{"formula": "Al3PAs2", "sg": "P63mc", "case": "-1% uniaxial strain along [1-100]", "xc": "AK13", "calculated energy band gap [eV]": 2.7}
{"formula": "cubic TiNbVW", "sg": "F-43m", "case": "P = 4.5 GPa", "xc": "PBEsol", "calculated energy band gap [eV]": 0.0}
{"formula": "TaWSe2Te2", "sg": "P-6m2", "xc": "vdW-DF-cx", "calculated energy band gap [eV]": 0.0}
{"formula": "orthorhombic Ba4P2O", "sg": "Cmce", "case": "+0.5% (001) biaxial strain", "xc": "HSE06", "calculated energy band gap [eV]": 1.6}
{"formula": "orthorhombic MgGeZn2O4", "sg": "Pmm2", "xc": "DD-r2SCANH", "calculated energy band gap [eV]": 3.4}
{"formula": "CrGe", "sg": "P213", "case": "+0.5% biaxial strain in the (001) plane", "xc": "PBEsol", "calculated energy band gap [eV]": 0.0}
{"formula": "monoclinic Sr2Ni2Ru2SiGe3", "sg": "C2", "xc": "r2SCAN", "calculated energy band gap [eV]": 0.0}
{"formula": "rhombohedral CaCd2Zn2Se5", "sg": "R3m", "xc": "HSE06", "calculated energy band gap [eV]": 1.7}
{"formula": "tetragonal ruthenium oxide", "sg": "P42/mnm", "case": "+1% (110) biaxial strain", "xc": "HISS", "calculated energy band gap [eV]": 0.0, "expt.": "unstrained RuO2 (P42/mnm): band gap 0 eV (a metal, no gap)"}
{"formula": "monoclinic Tl2HfZrS4Cl2", "sg": "Pm", "xc": "LDA", "calculated energy band gap [eV]": 0.8}
{"formula": "monoclinic CsAlTe2", "sg": "C2/c", "xc": "HSE06", "calculated energy band gap [eV]": 2.8}
{"formula": "monoclinic Hf2TaNbS4Se4", "sg": "C2/m", "xc": "PBEsol+DMFT", "calculated energy band gap [eV]": 0.0}
{"formula": "rhombohedral Li2TlPBr6", "sg": "R-3", "xc": "PBEsol", "calculated energy band gap [eV]": 1.9}
{"formula": "tetragonal BaMg4Ge2Si", "sg": "P4/mmm", "xc": "HSE06", "calculated energy band gap [eV]": 0.0}
{"formula": "tetragonal Mg2ScIn", "sg": "P4/mmm", "xc": "HSE06", "calculated energy band gap [eV]": 0.0}
{"formula": "triclinic AgC2SeSO6F6", "sg": "P1", "xc": "HSE06+D3(BJ)", "calculated energy band gap [eV]": 0.0}
{"formula": "tetragonal NiAgSn", "sg": "I4/mmm", "xc": "WC", "calculated energy band gap [eV]": 0.0}
{"formula": "orthorhombic MgCdZn4Se6", "sg": "Pmm2", "xc": "AK13", "calculated energy band gap [eV]": 2.7}
{"formula": "CsCl-type cobalt monosilicide", "case": "+6.75% shear deformation between [001] and [110]", "xc": "PBEsol+DMFT", "calculated energy band gap [eV]": 0.0}
{"formula": "KMgRhCl6", "sg": "P312", "xc": "N12-SX", "calculated energy band gap [eV]": 3.7}
{"formula": "In2O3", "sg": "Pbcn", "case": "+3% biaxial strain in the (001) plane", "xc": "HSE06", "calculated energy band gap [eV]": 2.2, "expt.": "unstrained In2O3 (cubic, Ia-3): band gap 2.6 eV (indirect, forbidden)"}
{"formula": "tetragonal Cu2Bi2O2SSe", "sg": "P4mm", "case": "+2.4% [001] uniaxial strain, lateral dimensions fixed", "xc": "DSH", "calculated energy band gap [eV]": 1.4, "expt.": "unstrained BiCuOS0.5Se0.5 (alloy, P4/nmm): band gap 0.89 eV (infrared diffuse reflectance)"}
{"formula": "tetragonal Mo2RuIr5Al4", "sg": "I4/mmm", "xc": "PBEsol+DMFT", "calculated energy band gap [eV]": 0.0}
{"formula": "monoclinic Cd5ZnTeS3Se2", "sg": "Cm", "xc": "HISS+SOC", "calculated energy band gap [eV]": 1.4}